First-principles data

rigid-ion Morse (force field) run on Ca2ZrTiO6 (space group P4/mmm) finished: volume = 12.8 Å^3/atom
MACE-MPA-0 (machine-learned potential) run on NaAuO2 (space group C2/m) finished: volume = 14.3 Å^3/atom
PBE+U run on AgMnFeF6 (space group P321) finished: volume = 14.7 Å^3/atom
BLYP run on AgAu4Pd (space group P-6m2) finished: volume = 19.2 Å^3/atom
GFN1-xTB (tight binding) run on Al4P3As (space group Amm2) finished: volume = 21.4 Å^3/atom
rev-vdW-DF2 run on ferrous bromide (space group P4_2/mnm) (remark: not the ground state) finished: volume = 24.3 Å^3/atom [experimental value: FeBr2 (P-3m1): volume = 25.63 Å³/atom (293 K, diffraction)]
PBE run on ordered Hf0.4Zr0.6O2 (space group R-3m), (11-20) in-plane biaxial strain of +3% finished: volume = 11.4 Å^3/atom
LAK run on ordered PbSn2Se1.5Te1.5 (space group P2/m) finished: volume = 32.8 Å^3/atom
optB86b-vdW run on In2AlAs3 (space group P3m1) finished: volume = 26.9 Å^3/atom
WC run on L12 Ag3Mg finished: volume = 17.1 Å^3/atom [experimental value: volume = 17.34 Å³/atom (diffraction)]
GFN1-xTB (tight binding) run on B2NP (space group P-6m2) (remark: doubtful: it relaxed to a cell whose proportions differ from the given one's by over 8%) finished: volume = 11.7 Å^3/atom
PBE run on ordered Hf0.5Ti0.5S2 (space group Pc) finished: volume = 18.8 Å^3/atom